With DFT-PBE, we obtain for a neutral vacant zinc site (Va$_{\mathrm{Zn}}$) (site 1 of 4) in Zn$_2$MgO$_3$ (Cm, #8) (periodic cell with 36 atoms) a computed widest gap near the Fermi level of 1.579 eV and a computed gap between filled and empty levels of 0.000 eV. In the lab, Zn2MgO3 (alloy, P63mc) shows a band gap of 3.99 eV (film, optical transmission).
With r2SCAN+D3(BJ), we obtain for a two-dimensional crystal of ZrHfSe$_4$ (C2/m, #12) (layer count 1) a mean distance to the nearest neighbour of 2.670 Å, a height between the outermost atoms of 3.127 Å, a lattice constant a of 3.775 Å and a lattice constant b of 6.533 Å.
Calculations on a neutral P-on-Ga antisite (site 3 of 6) in Ga3PAs2 (P3m1) (36-atom cell) with hybrid DFT (HSE06) (remark: doubtful: the step to a band edge, which was taken from another method's bands, may not hold here) yield a computed gap between filled and empty levels of 0.338 eV.
Calculations on a two-dimensional crystal of SnGeSb$_4$Te$_8$ (Cm, #8) (layer count 1) with PBE+D3(BJ) (remark: doubtful) yield an electron affinity of 4.71 eV.
With DFT-PBE, we obtain for the (0001) surface of Pd2In3 (P-3m1) (16.9 Å film) a work function of 4.06 eV.
Calculations on SnPtS4 (P2/m) with PBE+D3(BJ) yield a lowest optical phonon at the zone centre (negative if imaginary) of 101.0 cm⁻¹.
With CHGNet 0.3.0 (machine-learned potential), we obtain for Sc$_2$Y$_2$Si$_3$ (P-6m2, #187) a volume of 25.0 Å³ per atom.
With DFT (r2SCAN), we obtain for a (110)-oriented surface of zinc-blende SiGe (F-43m, #216) (7.8 Å slab, dangling bonds saturated with H) an ionization potential of 4.70 eV.
Calculations on Sb$_4$SSe$_2$Te$_3$ (Cm, #8) with PET-OMat-S+D3(BJ) (machine-learned potential) yield a lowest optical phonon at the zone centre (negative if imaginary) of 36.68 cm⁻¹.
With DFT-PBEsol, we obtain for a neutral vacant tin site (Va$_{\mathrm{Sn}}$) (next to 4 Ge) in Sn$_2$Ge$_5$Si (P3m1, #156) (periodic cell with 32 atoms) a mean outward shift of the defect site's first shell of neighbours of -0.530 Å and a largest shift of a host atom of 0.600 Å.
Calculations on a (10-10)-oriented surface of w-BN (11.1 Å thin film) with DFT-PBEsol (remark: doubtful: it includes the strain energy of another functional's geometry) yield a surface energy of 2.25 J/m².
Calculations on a (100)-oriented surface of Al$_2$Cd (Immm, #71) (7.2 Å thin film) with DFT-PBEsol yield a computed band gap of 0.00 eV.
With vdW-DF-cx, we obtain for W$_2$Se$_3$Te (C2/m, #12) a mean electron effective mass of 0.52 electron masses.
Calculations on Ge$_2$SSe (P2$_1$/m, #11) with WC yield a hole mass (harmonic mean over directions) of 0.452 m_e.
With DFT-PBE, we obtain for a (10-10)-oriented surface of Al$_2$Zn (P-3m1, #164) (7.3 Å thin film) a computed band gap of 0.00 eV.
With DFT-PBE, we obtain for a (11-20)-oriented surface of GaInAsSb (R3m, #160) (6.5 Å thin film) a surface energy of 0.34 J/m².
With DFT-PBEsol, we obtain for Cd substituting for In in orthorhombic InS (Pnnm) (12.5% Cd) a lattice constant a of 3.946 Å, a lattice constant b of 11.17 Å, a lattice constant c of 3.923 Å, a mean distance from the doped site to its 4 nearest neighbours of 2.717 Å and a change in volume per atom of -6.479 %.
With PW91, we obtain for a (10-11)-oriented surface of SnLi$_2$N$_2$ (P-3m1, #164) (7.6 Å thin film) an ionization potential of 3.77 eV.
Calculations on arsenic incorporated on the sulfur sublattice (As$_{\mathrm{S}}$) (4-fold site) in CrCuS$_2$ (R3m, #160) (1-in-14 replacement) with PET-OMat-S (machine-learned potential) yield a substitution energy of 1.59 eV.
With PBE+D3, we obtain for the (010) surface of MgZnO2 (Cm) (6.5 Å film) an electron affinity of 3.67 eV.
With DFT (LDA), we obtain for a neutral N vacancy (next to 4 B) in AlB3N4 (Amm2) (48-atom cell) a net spin moment of the cell of 1 μB and a largest spin moment on one atom of 0.432 μB.
Calculations on a (11-20)-oriented surface of theta-TaN (P-6m2, #187) (4.4 Å thin film) with optB86b-vdW yield a work function of 4.39 eV. As measured, TaN (phase not stated) has a work function of 4.3 eV (film, approximate, gate metal).
With DFT-PBE, we obtain for a (100)-oriented surface of Si$_5$C (Imm2, #44) (3.5 Å thin film) an ionization potential of 5.19 eV.
Calculations on a (001)-oriented surface of body-centered cubic Nb (6.6 Å thin film) with DFT-PBE yield a work function of 3.61 eV. As measured, it has a work function of 4.02 eV (bcc, single crystal, (001) face).